DFT results

With PET-OMat-S+D3(BJ) (machine-learned potential), we obtain for InGa5P5As (space group P3m1) a C44 of 36.80 GPa, a Poisson's ratio (Voigt–Reuss–Hill average) of 0.263, an empirically estimated Vickers hardness of 6.399 GPa, an aggregate compressional wave velocity V_P of 5.435 km s⁻¹, a polycrystalline transverse sound velocity of 3.082 km s⁻¹ and an elastic-constant Debye temperature T_D of 366.9 K.
Calculations on Ag4Zn2Si2Se3S5 (space group P1) with PBEsol yield a B_0 of 67 GPa.
Calculations on AgAlSiS4 (space group I-4) (+1% biaxial strain in the (001) plane) with r2SCAN yield a strain energy of 0.511 meV per atom and a mean biaxial stress (tension positive) of 0.368 GPa.
Calculations on BaCa4Zn (space group P4/mmm) with HSE06 yield a D(E) averaged from about 0.4 eV below to about 0.4 eV above E_F of 0.925 states/eV per atom.
With r2SCAN, we obtain for Cs2O8IBr (space group I-4m2) (remark: doubtful: the cell and its end members may not have kept one structure) an excess enthalpy over a mechanical mixture of I41/amd CsO4Br and I41/amd CsO4I of 1.220 meV per atom.
Calculations on Ba2LaRuO6 (space group R-3) ((0001) biaxial strain, ε = +0.75%) with PBEsol (remark: not the ground state) yield a net magnetic moment μ of 0.30 μ_B/atom.
With r2SCAN, we obtain for CoRu3Sn8 (space group P422) a volume of 19.2 Å³ per atom.
Calculations on Zr3Se2SH3Cl3 (space group Cm) with r2SCAN+D3(BJ) (remark: doubtful) yield a CBM effective mass of 0.92 m0.
With HSE06, we obtain for Fe5CoTe6 (space group R-3) a theoretical E_g of 0.00 eV.
With r2SCAN, we obtain for Al7PAs6 (space group R3m) a formation energy from the elements of -0.65 eV/atom.
Calculations on PdNiSi2 (space group Pmm2) with HSEsol yield a D(E) averaged from about 0.2 eV below to about 0.2 eV above E_F of 0.210 states/eV per atom and an average Fermi velocity of 7.944 10⁵ m/s.
With r2SCAN-L, we obtain for ScIrCo4 (space group F-43m) a D(E) averaged from about 0.2 eV below to about 0.2 eV above E_F of 0.946 states/eV per atom, a spin polarisation near the Fermi level of -67.33 % and a largest local spin magnetic moment μ_spin of 1.688 Bohr magnetons.
With BEEF-vdW, we obtain for Al3BP4 (space group Pmm2) (remark: doubtful: it includes the strain energy of another functional's geometry) a formation energy from the elements of -0.45 eV/atom.
With r2SCAN, we obtain for SrTiO3 (space group P21/m) (+3% [001] uniaxial strain) a volume of 16.6 Å³ per atom. Measurements on unstrained SrTiO3 (Pm-3m) find a volume of 11.85 Å³/atom (diffraction).
Calculations on Ti3Ga (space group Pm-3n) with PBEsol yield a D(E) averaged from about 0.2 eV below to about 0.2 eV above E_F of 1.205 states/eV per atom.
With BEEF-vdW, we obtain for CaBi2HfO6 (space group R3) a formation energy from the elements of -2.35 eV/atom.
With PBEsol, we obtain for tetragonal scheelite BiVO4 (space group I41/a) (-1% [001] uniaxial strain) a theoretical E_g of 2.06 eV.
Calculations on NbMoCu (space group P4/nmm) with PBEsol yield a B_0 of 212 GPa.
Calculations on Ba2PdO4 (space group Cmmm) with MACE-MPA-0 (machine-learned potential) yield a formation energy from the elements of -1.77 eV/atom.
Calculations on YTiCu2 (space group P4/mmm) with HSE12s yield a D(E) averaged from about 0.2 eV below to about 0.2 eV above E_F of 0.513 states/eV per atom, a spin polarisation near the Fermi level of -9.93 % and a largest local spin magnetic moment μ_spin of 1.152 Bohr magnetons.
Calculations on RbLi2TeF (space group P4/mmm) with HSE06 yield a volume of 23.6 Å³ per atom.
Calculations on HfSiGe2O8 (space group C2/m) with r2SCAN yield an average nearest-neighbor distance at the 6-coordinate Si site of 1.807 Å.
Calculations on W4Nb (space group P-1) with r2SCAN yield a lattice constant a of 3.187 Å, a lattice parameter b of 5.292 Å, a lattice constant c of 5.297 Å, a ρ of 16.93 g/cm³, an average nearest-neighbour interatomic distance of 2.750 Å and a mean nearest-neighbour (NN) distance of niobium for a coordination number of 8 of 2.780 Å.
Calculations on HfIrCu (space group Cmcm) ((010) biaxial strain, ε = -1.5%) with PBEsol (remark: without LO-TO splitting) yield an ω_max(Γ) of 259 cm-1.